DFT results

LaTiO2S in P4/mmm, at 4 GPa
functional: DFT (PBE)
volume: 14.9 Å³/atom

ordered ZnS0.2Te0.8 in R3m, -1.2% biaxial strain parallel to (0001)
functional: PET-OMat-S (machine-learned potential)
volume: 27.2 Å³/atom

ReWS4 in Cm, +1.5% biaxial strain parallel to (100)
functional: PBE+D3(BJ)
volume: 17.5 Å³/atom

CoNi2AgAl4 in Pmmm
functional: DFT (PBE)
volume: 13.1 Å³/atom

ZnSiN2 in R3m
functional: DFT (r2SCAN)
volume: 10.5 Å³/atom

HfGeSi4N8 in R3m
functional: GFN1-xTB (tight binding)
volume: 9.7 Å³/atom

ZnO
functional: DFT (r2SCAN)
volume: 11.8 Å³/atom
experimental value: volume = 11.90 Å³/atom (293 K, diffraction)

ordered Ge0.625Si0.375 in P3m1
functional: DFT (PBEsol)
volume: 21.9 Å³/atom

CaCu5-type LaCu5 in P6/mmm
functional: DFT (PBE)
volume: 16.1 Å³/atom

GaTlSeTe in R3m
functional: PBE+D3(BJ)
volume: 30.0 Å³/atom

PbRbI2Br in Pmmm
functional: DFT (LDA)
volume: 40.6 Å³/atom

ReSTe in F-43m, -0.75% biaxial strain parallel to (001)
functional: DFT (PBE)
volume: 21.8 Å³/atom
experimental value: unstrained ReSTe (F-43m): volume = 21.19 Å³/atom (diffraction)

NbPbSr2O6 in P4/mmm
functional: DFT (r2SCAN)
volume: 14.8 Å³/atom

Li3AsO4 in Pmn2_1
functional: PET-MAD-S 1.6 (machine-learned potential)
volume: 10.3 Å³/atom

ordered NaMnAs0.5Sb0.5 in P4mm, -2.4% [110] uniaxial strain
functional: PET-OMat-S (machine-learned potential)
remark: doubtful: it relaxed to a cell whose proportions differ from the given one's by over 8%
volume: 20.1 Å³/atom

NiCo2RuSi8 in Cmmm
functional: DFT (r2SCAN)
volume: 13.3 Å³/atom